Experimentally, C6Cl6 (P21/c) has a bulk modulus of 8.4 GPa (experimental value quoted from Vaidya and Kennedy 1971).
Task: estimate the r²SCAN+D3(BJ) result for C6Cl6 (P21/c).
Answer: incompressibility 11 GPa

Q: What does DFT (r2SCAN) give for PtCu5 (C2/m)?
A: The calculated density is 11.58 g cm⁻³, the mean nearest-neighbor separation is 2.515 angstrom, the a-axis length is 8.546 angstrom, the unit-cell parameter b is 2.704 angstrom, the length of lattice vector c is 6.951 angstrom and the interaxial angle β in the conventional cell is 113.7 deg.

Q: What does hybrid DFT (HSE06) give for FeMn2Pt3 (P3m1) (remark: not the ground state)?
A: The magnetic moment per atom is 2.1 μB/atom.

Q: What does HSE06@PBE give for InGa7Se7S (P3m1) (at 6 GPa)?
A: The calculated E_gap is 1.4 eV.

Task: estimate the DFT (PBEsol) result for Mg2Cd3Se3Te2 (R3m).
Answer: calculated direct gap E_g,dir 0.337 eV

Experiment gives CdSiAs2 (I-42d) a band gap of 1.6 eV.
Q: What does DFT-LDA give for CdSiAs2 (cadmium silicon arsenide) (Amm2)?
A: The calculated E_gap is 0.0 eV.

Q: What does SevenNet-0 (machine-learned potential) give for Sc3Cu4 (I4/mmm) ((001) plane strained biaxially by +0.8%)?
A: The V/N is 17 A^3/atom.

Q: What does mBEEF give for Sc5Co4Si (P4/mmm) (remark: doubtful: it includes the strain energy of another functional's geometry)?
A: The formation energy per atom is -0.4 eV/atom.

Task: estimate the PET-MAD-S 1.6 (machine-learned potential) result for Sc3In2N5 (Immm) (+3% biaxial strain in the (100) plane).
Answer: energy relative to the unstrained structure 27.22 meV atom⁻¹ and mean in-plane stress (negative in compression) 11.76 GPa

Q: What does DFT (r2SCAN) give for GaBP2 (P-4m2) (lattice fixed to that of GaBAs2)?
A: The incompressibility is 62 GPa.

Task: estimate the DFT (r2SCAN) result for Zr2CuAu3 (P4mm).
Answer: V/N 18 A^3/atom

Task: estimate the hybrid DFT (HSE06) result for MgZn3S2Se2 (R3m).
Answer: calculated direct gap E_g,dir 2.637 eV

Task: estimate the DFT (PBEsol) result for Ta3VCo2 (Fmm2).
Answer: D(E) averaged from about 0.2 eV below to about 0.2 eV above E_F 0.909 states/eV per atom

Q: What does MS2 give for Rh8Cu (I4/mmm) (at 12 GPa)?
A: The D(E) averaged from about 0.2 eV below to about 0.2 eV above E_F is 1.492 states/eV per atom.

Task: estimate the DFT-LDA result for C6Al2Cl10N2S4 (P-1) (remark: doubtful: it includes the strain energy of another functional's geometry).
Answer: formation energy per atom -0.6 eV/atom

Q: What does DFT-LDA give for Mg3SSe2 (Immm) (remark: doubtful)?
A: The hole effective mass (harmonic mean over directions) is 0.737 mₑ.

Task: estimate the DFT (r2SCAN) result for Ba3GeAlSn2 (Imm2) (-3% [100] uniaxial strain).
Answer: a-axis length 4.443 angstrom, unit-cell parameter b 5.277 angstrom, length of lattice vector c 20.58 angstrom, calculated density 5.155 g cm⁻³, mean nearest-neighbor separation 3.030 angstrom and shortest bond length from Al to its first coordination sphere 2.502 angstrom

Q: What does hybrid DFT (HSE06) give for LiOsBr6 (R-3m) (at 1 GPa)?
A: The calculated E_gap is 0.9 eV.

Measurements on BaO (halite, Fm-3m) find a bulk modulus of 66.2 GPa (298 K, isothermal, K' fixed at 5.7).
Q: What does hybrid DFT (HSE06) give for NiAs-type barium monoxide (P63/mmc)?
A: The incompressibility is 73 GPa.

Q: What does r²SCAN+SOC give for Sc2GaAl3 (R-3m)?
A: The V/N is 18 A^3/atom.

Q: What does rev-vdW-DF2 give for Ga6Te2Se3S (P3m1)?
A: The hole effective mass (harmonic mean over directions) is 0.248 mₑ, the Hill-averaged shear modulus G_H is 18.15 GPa, the Young's modulus E in the Hill approximation is 44.98 GPa, the second-order elastic constant C11 is 83.73 GPa and the second-order elastic constant C12 is 21.20 GPa.

Q: What does rev-vdW-DF2 give for B5H9 (nido-pentaborane) (I4mm)?
A: The absorption edge at α = 10 μm⁻¹ is 6.051 eV, the R at 589 nm is 7.733 %, the refractive index at 589 nm is 1.770, the extinction coefficient κ (λ = 589 nm) is 0.000, the refractive index at 193 nm is 2.387 and the extinction coefficient κ (λ = 193 nm) is 0.631.

Task: estimate the r²SCAN+D3(BJ) result for O (I4/mmm) (at 4 GPa, started as I4/mmm) (remark: doubtful).
Answer: mean nearest-neighbor separation 1.218 angstrom and min. NN distance for O 1.218 angstrom

Q: What does GLLB-SC give for ordered AlP0.5As0.5 (P-4m2)?
A: The calculated E_gap is 2.5 eV.